- BaCd2P2 [P-3m1]: r2SCAN meta-GGA shear modulus 35 GPa, Young's modulus 86 GPa
- Hf3NiSi3 [C2/m]: r2SCAN meta-GGA energy of formation -0.89 eV per atom
- Na3Fe5O9 [C2/c]: r2SCAN+U net moment 0.00 μB per atom
- CuAlTeS [I2_12_12_1]: DD-r2SCANH with spin-orbit coupling calculated band gap 1.89 eV
- YGe64 [P-43m]: r2SCAN meta-GGA calculated band gap 0.00 eV
- Y3Al4 [Immm], (112) slab: r2SCAN meta-GGA surface energy 1.15 J/m²
- NaBiS2 [R-3m]: r2SCAN meta-GGA calculated least direct gap 1.95 eV [experimental value: NaBiS2 (alloy, Fm-3m): band gap 1.4 eV (nanostructure, optical absorption)]
- Cu4Al7SbO16 [P2/m]: r2SCAN+U energy of formation -2.44 eV per atom
- Nb10C7 [C2/m], (130) surface: r2SCAN meta-GGA work function 3.20 eV
- CuGeON [Pmc2_1]: r2SCAN+rVV10 bulk modulus 79 GPa
- VW4Mo4 [Fmmm]: r2SCAN meta-GGA density 13.94 g/cm³, energy above competing phases 7 meV/atom, cohesive energy 6.61 eV/atom, states at Fermi level 0.39 per eV per atom
- CrB-type ScGa: r2SCAN meta-GGA volume 19.9 Å³ per atom [experimental value: volume 19.98 Å³/atom (diffraction)]
- Ag2PbHgTe3S [Cm]: r2SCAN+rVV10 volume 31.6 Å³ per atom
- Lu2Sn2O7 [Fd-3m]: G0W0 with spin-orbit coupling calculated band gap 4.98 eV
- In2SeS2 [Cc]: r2SCAN meta-GGA energy of formation -0.71 eV per atom
- Zr2ZnN [P6_3/mmc]: r2SCAN meta-GGA shear modulus 81 GPa, Young's modulus 203 GPa
- SrAl4O7 [C2/c]: HSE06 hybrid DFT energy of formation -3.17 eV per atom
- MgZr4O4N [I4/m], (310) slab: r2SCAN meta-GGA work function 2.62 eV
- Heusler Ni2NbGa [Fm-3m]: DFT (PBEsol) shear modulus 44 GPa, Young's modulus 124 GPa
- Lu2ZrO5 [C2/c]: a fit to the RPA's screening (on r2SCAN's bands) inverse range of the screening 1.43 Å⁻¹
- MnIr7N16 [P1]: r2SCAN meta-GGA density 12.36 g/cm³, energy above competing phases 313 meV/atom, cohesive energy 5.13 eV/atom
- CdAsP [P4_32_12]: HSE06 hybrid DFT calculated least direct gap 2.17 eV
- Ni [Fm-3m]: r2SCAN meta-GGA density 9.28 g/cm³, energy above competing phases -1 meV/atom, cohesive energy 4.63 eV/atom, states at Fermi level 1.17 per eV per atom [experimental value: density 8.9 g/cm³ (fibre), cohesive energy 4.44 eV per atom (extrapolated to 0 K)]
- CaInBr3 [Cmcm], (041) surface: r2SCAN+rVV10 surface energy 0.25 J/m²